Computed values

Formula & Space group & System & Theory & Remark & Computed bandgap [eV] & expt. \\
\hline
rhombohedral Sn₂ZrSe₆ & R3̄ & under biaxial strain of -1.2% in the (0001) plane & HSE06+D3(BJ) & - & 0.72 & - \\
Te2As2S & R-3m & at 4 GPa & GW (G0W0@HSE06) & - & 0.63 & - \\
orthorhombic SbF₃ & Ama2 & under an applied pressure of 1.5 GPa & rVV10 & doubtful: it relaxed to a cell whose proportions differ from the given one's by over 8% & 4.59 & SbF3 (Ama2) at ambient pressure: optical gap 4.3 eV (UV-vis-NIR absorption edge) \\
monoclinic InAlSTe & Pm & under biaxial strain of +1% in the (001) plane & r2SCAN0 & - & 2.11 & - \\
tetragonal SrCaO₂ & P4/nmm & superlattice with a 2 + 2 repeat & DFT-HSE06 & - & 4.93 & - \\
tetragonal La₄Pd₂Zn₂BC & I4/mmm & - & N12-SX & - & 0.00 & - \\
tetragonal Sr₂CrO₂Cl₂ & I4/mmm & - & DFT-HSE06 & not the ground state & 3.48 & - \\
tetragonal LaAu₂GeSi & I4mm & - & HISS & - & 0.00 & - \\
hexagonal Ti₂ZnN & P6₃/mmc & under biaxial strain of +2% in the (0001) plane & r2SCAN+rVV10 & - & 0.00 & - \\
triclinic MgCdS₂ & P1 & - & DD-r2SCANH & - & 3.74 & - \\
monoclinic B₂S₂Te₉ & C2 & - & HISS & - & 0.00 & - \\
hexagonal Cu₃Zn & P6̄m2 & - & rMS-RPBEl & - & 0.00 & - \\
trigonal TiSiC₂ & P3m1 & - & DFT-r2SCAN & - & 1.24 & - \\
rhombohedral Sc₂ZnGeO₆ & R3 & - & DFT-HSE06 & - & 5.28 & - \\
SrPtCu & P-6m2 & - & r2SCAN+SOC & - & 0.00 & - \\
tetragonal Al₄NP₂As & P4̄m2 & - & DFT-HSE06 & - & 1.68 & - \\
rhombohedral GeSi₉ & R3m & - & HISS & - & 1.33 & - \\
tetragonal NbF₄ & I4/mmm & - & HSE06+D3(BJ) & - & 0.00 & - \\
Pb3Se2Te & C2/c & - & DFT-HSE06 & - & 0.93 & - \\
rhombohedral Sc₃Ga₂N₅ & R3̄m & cell parameters taken from Sc₃In₂N₅ & WC & - & 0.96 & - \\
orthorhombic CsRb₄I₄Cl & Immm & - & DFT-HSE06 & - & 4.77 & - \\
hexagonal BaPd₂Cu₃ & P6/mmm & cell parameters taken from BaNi₂Cu₃ & DFT-HSE06 & - & 0.00 & - \\
hexagonal CaLiP & P6₃/mmc & - & DFT-HSE06 & - & 1.95 & - \\
CsCl-type RhAl & - & under biaxial strain of -2% in the (111) plane & SCAN & - & 0.00 & - \\
monoclinic Sc₆NiRu₂Ir₃ & C2/m & - & DFT-HSE06 & - & 0.00 & - \\
orthorhombic Al₂STe₂ & Imm2 & - & DFT-r2SCAN & - & 2.82 & - \\
rhombohedral CsAcSeTe & R3m & uniaxially strained by -2.4% along [0001], zero transverse strain & DFT-HSE06 & - & 2.69 & - \\
YScAlN3 & P3m1 & -1.6% uniaxial strain along [1-100] & SCAN0 & - & 2.30 & - \\
TaNb2Al & P4/mmm & - & r2SCAN+SOC & - & 0.00 & - \\
SrCu2SiS4 & I-42m & +1.2% biaxial strain in the (001) plane & HISS & - & 2.94 & unstrained SrCu2SiS4 (trigonal): band gap 3.4 eV \\
triclinic BaPtSe₆ & P1̄ & - & evGW@r2SCAN & - & 2.23 & - \\
tetragonal CsKRb₂Li₄Te₄ & I4mm & - & evGW0@r2SCAN & - & 4.01 & - \\